First-principles data

MgHgGePbP₄ (space group I-4, #82) by r2SCAN meta-GGA => C33 82.83 GPa, C44 42.28 GPa, ΔE_mix vs. I-4 Hg₂GePbP₄ and I-4 Mg₂GePbP₄ 0.815 meV atom⁻¹, Poisson's ratio (Hill) 0.291, speed of sound (longitudinal, polycrystalline) 4.427 km s⁻¹, aggregate shear-wave velocity VS 2.403 km s⁻¹
Mg₃PtAl₃Ge₂ (space group P-62m, #189) by GGA-PBEsol => C33 136.4 GPa, C44 43.46 GPa, Poisson's ratio (Hill) 0.277, speed of sound (longitudinal, polycrystalline) 5.269 km s⁻¹, aggregate shear-wave velocity VS 2.925 km s⁻¹, θD^el 373.8 K
Hf₃Au₅ (space group P4/mmm, #123) by GGA-PBEsol => C33 251.1 GPa, C44 66.55 GPa, Poisson's ratio (Hill) 0.381
tistarite (Ti₂O₃) by GGA-PBEsol => C33 333.8 GPa, C44 98.10 GPa, Poisson's ratio (Hill) 0.329, speed of sound (longitudinal, polycrystalline) 8.685 km s⁻¹, aggregate shear-wave velocity VS 4.385 km s⁻¹, θD^el 675.5 K; vs expt.: Poisson's ratio 0.302 (α-Al2O3 type, 296 K, Hill average of single-crystal constants, ultrasonic pulse), longitudinal speed of sound 8.535 km/s (α-Al2O3 type, 296 K, Hill average of single-crystal constants, ultrasonic pulse), transverse speed of sound 4.529 km/s (α-Al2O3 type, 300 K, Hill average of single-crystal constants, ultrasonic pulse), Debye temperature 674 K (calorimetric, specific heat)